Simulation summary

[MEAM (force field)] FeCo4Ni3 (space group P-4m2): bulk elastic modulus = 203 GPa
[PBE] rock-salt ScAs (space group Fm-3m): DOS(EF) = 0.134 states/eV per atom, GH = 53.90 GPa, Hill-averaged Young's modulus = 133.7 GPa, stiffness matrix element C11 = 192.3 GPa, stiffness matrix element C12 = 32.61 GPa, stiffness matrix element C44 = 41.23 GPa
[PBEsol] Te8Se (space group C2, No. 5): bulk elastic modulus = 35 GPa
[PBEsol] NaInI2O6 (space group Pc, No. 7), biaxially strained by -0.75% in the (001) plane: V/N = 21.3 Å³ per atom
[optB88-vdW] TaMo2ReS8 (space group Imm2, No. 44): V/N = 18.4 Å³ per atom
[LDA] BaPd5 (space group P6/mmm, No. 191): V/N = 18.3 Å³ per atom
[PW91] Pd3Cu3Sn2 (space group R-3m, No. 166): formation energy = -0.22 eV atom⁻¹
[PBEsol] Mg2Cu2SiGeO8 (space group Imm2), +3.6% biaxial strain in the (100) plane, other dimensions held: net spin moment = 0.14 μ_B/atom
[PET-OMat-S (machine-learned potential)] B2 RuTi (space group Pm-3m, No. 221): bulk elastic modulus = 206 GPa
[PBEsol] Re2RuPtSi2 (space group Pmn21), -0.8% biaxial strain in the (010) plane: distance from Re to its farthest first-shell neighbor = 2.594 Å
[GLLB-SC] 4H-SiC (space group P6_3mc, No. 186), (0001)-plane biaxial strain: +2%, cell clamped out of plane (remark: doubtful: the result may have an error that comes from the set-up or the analysis): effective mass of electrons = 0.36 m_e [experiment: unstrained SiC (4H, P63mc): electron mass 0.36 m_e (300 K)]
[PBEsol] simple cubic Bi (space group Pm-3m, No. 221), initial space group: Pm-3m: V/N = 33.5 Å³ per atom [experiment: Bi (R-3m): volume 34.99 Å³/atom (4 K, diffraction)]
[SevenNet-l3i5 (machine-learned potential)] CdZnGe2O6 (space group R3) (remark: without LO-TO splitting): highest phonon wavenumber at q = 0 (without LO–TO splitting) = 648 cm⁻¹
[r2SCAN] cubic perovskite BaTiO3: formation energy = -3.45 eV atom⁻¹ [experiment: BaTiO3 (P4mm): formation enthalpy -1659.8 kJ/mol (298 K)]
[RPBE] CuBiF4 (space group Cmmm), at 12 GPa (remark: doubtful): DOS within ~0.2 eV of EF = 0.459 states/eV per atom
[MACE-MPA-0 (machine-learned potential)] CuPt-type In0.5Al0.5P, under an applied pressure of 2 GPa: V/N = 23.0 Å³ per atom
[PBE+U] LaCrSeO6 (space group P-31c, No. 163): formation energy = -2.33 eV atom⁻¹
[PBE] FeIr3 (space group Pm-3m, No. 221) (remark: not the ground state; doubtful): DOS within ~0.2 eV of EF = 1.228 states/eV per atom, ⟨vF⟩ = 2.988 10⁵ m/s
[PET-OMAD-S (machine-learned potential)] TiNbMoSi6 (space group P2), -1.2% biaxial strain in the (001) plane: E(ε) − E(0) = 5.035 meV atom⁻¹, half-trace of the in-plane stress tensor (compression negative) = -4.981 GPa
[r2SCAN] BaSrTi2O6 (space group Cm): static dielectric constant = 68.9 [experiment: Ba0.5Sr0.5TiO3 (alloy, cubic, Pm-3m): static permittivity 1182 (ceramic, 298 K, at 1 kHz, submicron grains)]
[MS2] PbTiO3 (space group P4mm): theoretical Eg^dir = 2.027 eV
[HSE06@PBE] ordered HfSe0.75S1.25, 2D slab, under an in-plane biaxial strain of -2.4%: theoretical Eg^dir = 1.121 eV
[MACE-MPA-0 (machine-learned potential)] Ca4ZnO5 (space group I4/m, No. 87): formation energy = -2.73 eV atom⁻¹
[r2SCAN] Sc3Ti2N3O4 (space group I-4m2, No. 119): hole effective mass (harmonic mean over directions) = 0.421 m_e
[PBE] AgCuAs2S2 (space group Pmn2_1, No. 31), biaxially strained by -3% in the (010) plane: unit-cell edge length a = 3.776 Å, unit-cell edge length b = 12.19 Å, length of lattice vector c = 5.534 Å, density = 5.023 g/cm^3, ⟨dNN⟩ = 2.319 Å, distance from copper to the closest atom in its first coordination shell = 2.296 Å
[HSE06@PBE] Zn4Te2SSe (space group Amm2): theoretical band-gap energy = 1.79 eV
[PBE] In4GaAlN6 (space group P3m1, No. 156), +2% [11-20] uniaxial strain, lateral dimensions fixed: effective mass of electrons = 0.06 m_e
[r2SCAN+rVV10] tetragonal FeTe (space group P4/nmm) (remark: doubtful): V/N = 22.3 Å³ per atom [experiment: FeTe (P63/mmc): volume 17.67 Å³/atom (diffraction)]
[MACE-MPA-0+D3(BJ) (machine-learned potential)] LaYTa2O8 (space group C2): formation energy = -3.47 eV atom⁻¹
[PBE] Pt2InSb (space group P2_1/m, No. 11): formation energy = -0.35 eV atom⁻¹
[LDA] HfGe2SiO8 (space group Pmmm, No. 47), uniaxially strained by +1.5% along [001]: hole effective mass (harmonic mean over directions) = 1.844 m_e
[PET-OMat-S+D3(BJ) (machine-learned potential)] GaTe, 2D slab (remark: without LO-TO splitting): highest phonon wavenumber at q = 0 (without LO–TO splitting) = 280 cm⁻¹